Simulation summary

Q: What does r2SCAN+rVV10 give for brownmillerite Sr2In2O5?
A: The electron effective mass for density of states calculations is 0.33 m0, the valence-band DOS effective mass is 1.98 m0, the minimum energy separation to the next conduction band for states near the CBM is 2.73 eV, the minimum directional electron effective mass is 0.33 m0, the electron effective mass in the heaviest direction is 0.35 m0 and the energy separation between the CBM and the opposite-spin conduction band edge is 0.00 eV.

Task: estimate the r2SCAN meta-GGA result for the (0001) facet of Ba3 N3 Os1 in P63/m.
Answer: surface formation energy 0.51 J m-2

Q: What does r2SCAN+rVV10 give for dizirconium silicide in I4/mcm?
A: The volume is 19.3 Å3/atom.
In the lab, it shows a volume of 19.39 Å³/atom (diffraction).

Q: What does r2SCAN meta-GGA give for Al1 Cd1 Cu1 S3 in Cm?
A: The E_form is -0.89 eV per atom.

Q: What does a search for surface states (r2SCAN) give for ordered In1.5Ga0.5O3 in R-3 (face: (1 2 2)) (remark: may differ on a face or cut of like energy)?
A: The theoretical band gap at the surface is 1.21 eV.

Q: What does r2SCAN meta-GGA give for Fe1 Ni1 in Fd-3m?
A: The ρ_calc is 8.42 g/cm3, the E_compound − E_competing phases is 90 meV/atom, the crystal binding energy relative to isolated atoms is 4.67 eV per atom and the density of states at the Fermi energy is 0.52 per eV per atom.
Experimentally, Fe1 Ni1 (tetrataenite, P4/mmm) has a density of 8.275 g/cm³ (calculated from cell).

Q: What does RPBE give for the (100) surface of DyEr6S8 in Fm-3m?
A: The energy of hydrogen adsorption with the revised Perdew–Burke–Ernzerhof (RPBE) functional is -0.11 eV.

Task: estimate the r2SCAN+rVV10 result for Mg1 O1 Sc2 in R-3m.
Answer: E_form -1.61 eV per atom

Q: What does r2SCAN+U give for Co1 Cu8 Mn7 O16 in P-1 (remark: the magnetic order is undecided)?
A: The net magnetic moment μ is 0.94 μ_B/atom.

Task: estimate the DD-r2SCANH with spin-orbit coupling result for Nb1 O10 V3 in P-4m2.
Answer: theoretical energy band gap 3.08 eV

Task: estimate the r2SCAN+rVV10 result for the (331) facet of zirconium dodecaboride in Fm-3m.
Answer: surface formation energy 3.13 J m-2

Q: What does r2SCAN meta-GGA give for Li5 Mg1 Pb3 in P3m1?
A: The incompressibility is 29 GPa.

Task: estimate the r2SCAN meta-GGA result for the (102) facet of ordered CdTe0.25S0.75 in I-42m.
Answer: surface formation energy 0.38 J m-2

Task: estimate the HSE06 hybrid DFT result for Bi1 Lu1 O4 in P4/nbm.
Answer: net magnetic moment μ 0.00 μ_B/atom

Task: estimate the r2SCAN meta-GGA result for Al2 Hf3 Pd3 in Cmcm.
Answer: volume 17.7 Å3/atom

Q: What does r2SCAN meta-GGA give for Ge5 Li4 O12 in P-1?
A: The theoretical energy band gap is 3.89 eV.